Computed values

Q: What does hybrid DFT (HSE06) give for CoGeF4 in Pmn21?
A: The maximum site-projected spin moment is 2.776 μ_B.

Task: estimate the PET-OMat-S (machine-learned potential) result for BaMnAs in P4/nmm (at 4.5 GPa).
Answer: cell volume per atom 21.6 Å³ per atom

Q: What does DFT-PBEsol give for Ba3Ga2Ge2 in Immm?
A: The cell volume per atom is 30.3 Å³ per atom.

Task: estimate the hybrid DFT (HSE06) result for HBr in Fm-3m (at 1.5 GPa).
Answer: theoretical bandgap energy 0.00 eV

Q: What does mBJ give for Pb3CdSe4 in I4/mmm (at 2 GPa)?
A: The theoretical bandgap energy is 0.49 eV.

Task: estimate the HSE06+D3 result for CH3N3O2Se in P-1 (on the lattice of CH3N3O2S).
Answer: theoretical Eg (direct) 5.189 eV

Task: estimate the evGW@r2SCAN result for B-Ta2O5 (+2% biaxial strain in the (100) plane).
Answer: theoretical Eg (direct) 5.516 eV
As measured, unstrained Ta2O5 (Amm2) has a band gap of 4.0 eV (powder, diffuse reflectance).

Q: What does rev-vdW-DF2 give for a sheet of AlSe?
A: The E_vac − E_VBM is 6.11 eV.

Q: What does hybrid DFT (HSE06) give for Au4CuIn in F-43m?
A: The mean density of states in a window of roughly ±0.2 eV centred on EF is 0.364 states/eV per atom.

Task: estimate the PET-MAD-S 1.6 (machine-learned potential) result for Pt7Pd in Fm-3m (+1.5% biaxial strain in the (001) plane).
Answer: E_strain 1.876 meV atom⁻¹ and direction-averaged in-plane stress σip (positive for tension) 1.248 GPa

Task: estimate the DFT-PBEsol result for LuAuO2 in R-3m.
Answer: electron effective mass m* 0.60 mₑ

Task: estimate the MS1 result for ScMnSe3 in Pnma.
Answer: mean density of states in a window of roughly ±0.4 eV centred on EF 0.227 states/eV per atom, spin polarization ratio near the Fermi energy 93.74 % and maximum site-projected spin moment 3.911 μ_B

Task: estimate the revTPSS result for Pd5Al in Pmmn (remark: doubtful: it includes the strain energy of another functional's geometry).
Answer: enthalpy of formation -0.44 eV per atom

Task: estimate the rMS-RPBEl result for HfSn2PtS8 in C2/m.
Answer: theoretical Eg (direct) 1.161 eV

Task: estimate the MACE-MPA-0 (machine-learned potential) result for MoRu5Si4 in P4/mmm.
Answer: shear modulus (VRH average) 130.1 GPa, polycrystalline Young's modulus (Hill) 341.9 GPa, elastic constant C11 536.5 GPa, elastic constant C12 174.6 GPa, elastic constant C13 209.8 GPa and elastic constant C33 502.1 GPa

Q: What does MS2 give for BaSrRhH5 in Imm2 (-2.4% uniaxial strain along [100])?
A: The electron effective mass m* is 0.70 mₑ.